HgZn$_5$S$_6$ (C222) by optPBE-vdW => volume 21.5 Å³ per atom
Ag$_3$Tl$_3$Te$_4$Se$_2$ (C2/m) by r2SCAN+SOC (remark: doubtful: it includes the strain energy of another functional's geometry) => energy of formation -0.13 eV per atom
cubic magnesium silicide, uniaxially strained by -1.2% along [001] by PBEsol+D3(BJ) => volume 20.2 Å³ per atom [observed: unstrained Mg2Si (Fm-3m): volume 21.22 Å³/atom (diffraction)]
TaW$_2$ (Cmmm) by PBEsol => density of states within about 0.2 eV of the Fermi level 0.424 states/eV per atom, Drude plasma energy (mean over directions) 7.287 eV, resistivity times mean free path, ρλ (mean over directions) 8.661 10⁻¹⁶ Ω m²
LiBa$_2$TiO$_6$ (Fm-3m) by PBEsol => spin polarisation near the Fermi level -99.09 %, shear modulus (Hill average) 24.90 GPa, Young's modulus (Hill average) 68.27 GPa, elastic constant C11 121.9 GPa, elastic constant C12 71.60 GPa, elastic constant C44 24.72 GPa
YNi$_2$Ga (R-3m) by TPSS => energy of formation -0.53 eV per atom
3R β-CuCNS, +2% axial strain along [11-20] at fixed cross-section by PBEsol0 => computed band gap 4.14 eV [observed: unstrained CuCNS (beta, hexagonal (rhombohedral), R3m): band gap 3.6 eV (powder, UV-visible absorption)]
Pb$_2$MgS$_2$Se (I4/mmm) by PET-MAD-S 1.6 (machine-learned potential) => bulk modulus 50 GPa
Ti$_4$CoAg (P4/mmm) by HSE06 => volume 16.0 Å³ per atom
L12 ScRh$_3$, in the unit cell of TaRh$_3$ by HSE06 => density of states within about 0.2 eV of the Fermi level 0.591 states/eV per atom, mean Fermi velocity 5.467 10⁵ m/s
Ca$_2$Au (Cmce) by r2SCAN (remark: without LO-TO splitting) => top optical phonon 175 cm⁻¹
VGeBi (I4mm) by PBEsol => lowest optical phonon at the zone centre (negative if imaginary) 78.87 cm⁻¹
Sn$_2$GeSi$_2$ (R-3m) by r2SCAN (remark: without LO-TO splitting) => top optical phonon 402 cm⁻¹
AlB$_4$N$_5$ (R3m), external pressure of 10 GPa by r2SCAN-L => volume 6.6 Å³ per atom
KTlI2 (R3m), +3% uniaxial strain along [11-20] by WC => energy relative to the unstrained cell 0.930 meV/atom, uniaxial stress, positive in tension 0.233 GPa
Ta$_2$NbSnS$_8$ (Pmm2), in the unit cell of Ta$_2$NbVS$_8$ by LDA => computed band gap 0.00 eV
full-Heusler MnRh2Sb (Fm-3m) by r2SCAN (remark: without LO-TO splitting) => top optical phonon 206 cm⁻¹
Pt$_7$Ni$_2$ (P-31m), external pressure of 7.5 GPa by r2SCAN => volume 14.1 Å³ per atom
MgCu$_2$SiS$_4$ (Pmn2$_1$) by HSE06+BSE => refractive index at 589 nm with excitons 2.635
HfCuAl (P4/nmm), in the unit cell of HfCuSn by PBEsol (remark: doubtful: two programs disagree under PBEsol) => resistivity times mean free path, ρλ (along c) 27.61 10⁻¹⁶ Ω m²
Cu$_2$SnSiO$_6$ (Pmm2) by PBEsol+U (remark: not the ground state; doubtful: it relaxed to a cell whose proportions differ from the given one's by over 8%) => net moment 0.20 μB per atom
B2 PtAl (Pm-3m) by PET-OMAD-S (machine-learned potential) (remark: without LO-TO splitting) => top optical phonon 226 cm⁻¹
PbGe$_4$C (I-4m2), external pressure of 3 GPa by LDA => volume 19.3 Å³ per atom
IrPt$_4$ (I4/m) by PBEsol => bulk modulus 307 GPa
Al$_5$P$_3$Sb$_2$ (I-4m2) by PBEsol (remark: doubtful) => static permittivity 12.0
Sc$_3$Se$_2$S (Immm), uniaxially strained by +2% along [001] by HSE12s (remark: without LO-TO splitting) => top optical phonon 386 cm⁻¹
L12 ZrPt3 (Pm-3m) by r2SCAN => energy of formation -1.11 eV per atom [observed: ZrPt3 (P63/mmc): formation enthalpy -552 kJ/mol (298 K)]
NbNiCo$_4$ (F-43m) by PBEsol => volume 11.5 Å³ per atom
RbCsZn$_2$As$_2$ (P-3m1) by LDA => volume 27.7 Å³ per atom
PtNiSe$_4$ (P2/m) by r2SCAN+D3(BJ) (remark: without LO-TO splitting) => top optical phonon 268 cm⁻¹
Rb$_2$TlInBr$_4$ (P2/m) by r2SCAN => computed band gap 3.05 eV
Eu2Pd3 (Immm) by MACE-MPA-0 (machine-learned potential) => lowest optical phonon at the zone centre (negative if imaginary) 56.82 cm⁻¹